## BiSbSe₃, free-standing 2D crystal, +4% biaxial strain in its plane
DFT-HSE06 results
theoretical band gap: 0.81 eV

## ordered AlSe₀.₅S₀.₅ in R3m, R3m order with 17% unlike pairs
PBE+D3(BJ) results
theoretical band gap: 1.27 eV

## hexagonal La₂O₃, at 6 GPa
PBE0@PBE results
theoretical band gap: 6.41 eV
experiment: La2O3 (P-3m1) at ambient pressure: band gap 5.4 eV (single crystal, optical absorption edge)

## Ca3NSb in Pm-3m, on the lattice of Ca3NBi
PBE0@PBE results
theoretical band gap: 2.01 eV

## IrMn₃N in P4̄m2, -2.4% uniaxial strain along [100]
DFT-PBEsol results
theoretical band gap: 0.00 eV

## ordered Ba₀.₅Sr₀.₅HfO₃ in P4/mmm
HSE06@PBE results
theoretical band gap: 5.40 eV

## WRuO₅ in Amm2, +0.75% biaxial strain in the (100) plane
DFT (LDA) results
theoretical band gap: 0.00 eV

## GeSn3O8 in P-4m2
DFT-PBEsol results
theoretical band gap: 0.96 eV

## orthorhombic tridymite (SiO₂) in C222₁
HSE06@PBE results
theoretical band gap: 7.41 eV
experiment: SiO2 (phase not stated): band gap 9.1 eV (298 K)

## TaTiO₄ in P4̄m2, at 2.5 GPa
DFT-PBEsol results
theoretical band gap: 0.00 eV

## rock-salt TlBr
GW (G₀W₀@LDA) results
theoretical band gap: 3.13 eV
experiment: TlBr (CsCl type, Pm-3m): band gap 2.68 eV (indirect)

## cubic Y2O3 in Ia-3, +2.4% biaxial strain in the (001) plane
HSE06@PBE results
theoretical band gap: 5.53 eV
experiment: unstrained Y2O3 (cubic, Ia-3): band gap 5.6 eV